First-principles data

| Crystal | Symmetry | System | Method | Remark | Result | measured |
|---|---|---|---|---|---|---|
| AuKH2O2 | Pm, No. 6 | - | DFT-PBEsol | - | ρ_calc 5.822 g/cc; mean distance to the closest neighbouring atom 1.440 Å; unit-cell edge length b 4.137 Å; length of lattice vector c 6.243 Å; β angle of the conventional unit cell 102.3 deg; average distance from the K site to its 8 nearest neighbors 2.739 Å | - |
| hafnium aluminum carbide HfAlC2 | R-3m, No. 166 | - | LAK | - | near-Fermi-level density of states (DOS, window half-width ≈ 0.2 eV) 0.514 states/eV per atom; Fermi velocity averaged over the Fermi surface 4.680 10⁵ m/s | - |
| ordered Cd0.6Hg0.2Zn0.2Se | Cc, No. 9 | - | DFT-PBEsol | - | total energy minus that of the Cm configuration in which 33% of pairs are unlike -3.420 meV atom⁻¹ | - |
| Fe | Im-3m | started as Fmmm | DFT (LDA) | - | near-Fermi-level density of states (DOS, window half-width ≈ 0.2 eV) 1.033 states/eV per atom; Fermi velocity averaged over the Fermi surface 4.196 10⁵ m/s; spin polarization near EF 33.56 %; Hill shear modulus 116.3 GPa; isotropic Young's modulus in the Voigt–Reuss–Hill (VRH) scheme 302.8 GPa; c11 359.3 GPa | shear modulus = 82 GPa (α, 293 K), Young's modulus = 200 GPa (bcc, average), C11 = 226 GPa (α, 298 K) |
| CeNO4 | Cmcm | - | DFT-PBE | doubtful | near-Fermi-level density of states (DOS, window half-width ≈ 0.4 eV) 0.765 states/eV per atom; spin polarization near EF 83.38 % | - |
| H2CdGeO4 | Pm, No. 6 | (001)-plane biaxial strain: -1% | DFT-r2SCAN | - | reciprocal of the direction-averaged inverse hole effective mass 1.536 mₑ | - |
| cubic AlAs | - | - | DFT-PBE | - | volume per atom 23.5 Å^3/atom | volume = 22.67 Å³/atom (diffraction) |
| ordered InP0.2As0.4Sb0.4 | R3m, No. 160 | - | PET-OMat-S (machine-learned potential) | without LO-TO splitting | highest phonon wavenumber at q = 0 (without LO–TO splitting) 284 cm-1 | - |
| yttrium scandium nitride Y3Sc4N7 | C2/m, No. 12 | - | DFT (LDA) | doubtful: it includes the strain energy of another functional's geometry | formation enthalpy -2.40 eV/atom | - |
| TiRuO4 | Cmmm | +1.5% biaxial strain in the (100) plane | DFT-PBE | - | total magnetic moment per atom 0.24 μ_B/atom | - |
| ordered CuS0.625Se0.375 | P3m1, No. 156 | - | vdW-DF-cx | - | calculated VBM–CBM gap 0.00 eV | - |
| AgLuPF | R3m, No. 160 | - | PBE+D3(BJ) | - | min. optical phonon freq. at Γ (imag. as negative) 84.38 cm-1 | - |